Calculated properties

Within CHGNet 0.3.0 (machine-learned potential), Ni₅CrC₂N₂ (#8) is found to have an average volume per atom of 9.0 Å³/atom.

Within r²SCAN+rVV10, Ti2MoS4Se2 (P3m1) is found to have an average volume per atom of 20.4 Å³/atom.

Within HSE06+D3, ferrocene (C₁₀H₁₀Fe) (#14) (at p = 1 GPa) is found to have an average volume per atom of 8.5 Å³/atom.

Within r2SCAN, AuLiRb₂H₆ (#139) is found to have an average volume per atom of 16.0 Å³/atom.

Within r2SCAN, Pb₂S₃ (#14) is found to have an average volume per atom of 25.9 Å³/atom.

Within r²SCAN+D3(BJ), BiLiO₂ (#129) is found to have an average volume per atom of 13.7 Å³/atom. In experiments on BiLiO2 (Ibam), the volume is 14.51 Å³/atom (diffraction).

Within PBEsol, Mg2ZrCu (P4/mmm) is found to have an average volume per atom of 18.3 Å³/atom.

Within GFN1-xTB (tight binding), Pb5ZnSe6 (C2/m) (+1% uniaxial strain along [001]) is found to have an average volume per atom of 25.7 Å³/atom.

InCs₂Cl₅ (#123) was studied in r²SCAN+SOC, where its average volume per atom equals 36.1 Å³/atom.

PtCu₅TaTi (#25) ((001) in-plane biaxial strain of -1.2%) was studied in EAM (force field), where its average volume per atom equals 13.3 Å³/atom.

Within r²SCAN+rVV10, CuTa (#11) is found to have an average volume per atom of 14.6 Å³/atom.

ZrNbGe2 (P-6m2) (at 5 GPa) was studied in MACE-MPA-0 (machine-learned potential), where its average volume per atom equals 18.5 Å³/atom.

Within PBEsol, α-elemental boron (#166) is found to have an average volume per atom of 7.1 Å³/atom. Measurements on B (R-3m) find a volume of 7.32 Å³/atom (diffraction).

Within r2SCAN, MnPt (platinum manganese) (#123) is found to have an average volume per atom of 14.8 Å³/atom. Measurements on it find a volume of 13.79 Å³/atom (diffraction).

Within PBEsol, NiFe (Pm-3m) is found to have an average volume per atom of 11.1 Å³/atom. As measured, NiFe (P4/mmm) has a volume of 11.49 Å³/atom (diffraction).

MgRaPH (#156) was studied in SCAN+rVV10, where its average volume per atom equals 22.4 Å³/atom.

Ga₂O₃ (gallium sesquioxide) (#62) (+0.75% [100] uniaxial strain) was studied in PET-OMat-S+D3(BJ) (machine-learned potential), where its average volume per atom equals 11.9 Å³/atom. Experiment gives unstrained Ga2O3 (C2/m) a volume of 10.44 Å³/atom (273 K, diffraction).

Hg2SO4 (P2/c) was studied in MACE-MPA-0+D3(BJ) (machine-learned potential), where its average volume per atom equals 17.3 Å³/atom. Measurements on it find a volume of 16.59 Å³/atom (295 K, diffraction).

Within MACE-MPA-0 (machine-learned potential), IrKS₂ (#166) is found to have an average volume per atom of 20.8 Å³/atom.

Within r²SCAN+SOC, Rh₃Pu (#221) ((111) in-plane biaxial strain of +3.6%) is found to have an average volume per atom of 16.3 Å³/atom. In the lab, unstrained Rh3Pu (Pm-3m) shows a volume of 16.51 Å³/atom (diffraction).

Within r2SCAN, trirutile copper(II) tantalate is found to have an average volume per atom of 11.4 Å³/atom.

Within rVV10, C₄H₄N₈ (#14) (at p = 1.5 GPa) is found to have an average volume per atom of 9.4 Å³/atom. Measurements on C4H4N8 (P21/c) at ambient pressure find a volume of 10.18 Å³/atom (100 K, diffraction).

Within PBEsol, Mg₂SnPb₂Se₅ (#107) is found to have an average volume per atom of 25.3 Å³/atom.

Within r2SCAN, Ti₃TaSi₄C₈ (#160) (at p = 2 GPa) is found to have an average volume per atom of 11.7 Å³/atom.

Within rev-vdW-DF2, Ga₅InTe₃Se₃ (#8) is found to have an average volume per atom of 28.7 Å³/atom.

Within PET-OMAD-S (machine-learned potential), V₂Ti₂Si₂C (#8) (at p = 3 GPa) is found to have an average volume per atom of 12.7 Å³/atom.

PdO₂F (#20) was studied in PBEsol, where its average volume per atom equals 11.4 Å³/atom.

Within PET-MAD-S 1.6 (machine-learned potential), Y₂SeO₆ (#121) ((110) in-plane biaxial strain of -2%) is found to have an average volume per atom of 13.2 Å³/atom.

Within MACE-MPA-0 (machine-learned potential), Ni₉PtFe₂ (#65) (+1.5% [001] uniaxial strain) is found to have an average volume per atom of 11.6 Å³/atom.

Within HISS, W2Mo2NbCrC6 (Cm) (-1.2% biaxial strain in the (001) plane) is found to have an average volume per atom of 9.8 Å³/atom.

C₁₂H₆Se₆ (#15) (at p = 2 GPa) was studied in r²SCAN+D3(BJ), where its average volume per atom equals 13.3 Å³/atom. In the lab, C12H6Se6 (C2/c) at ambient pressure shows a volume of 16.01 Å³/atom (295 K, diffraction).

Within r2SCAN, Al₆PtCoRu₄ (#123) ((001) in-plane biaxial strain of -1%) is found to have an average volume per atom of 13.0 Å³/atom.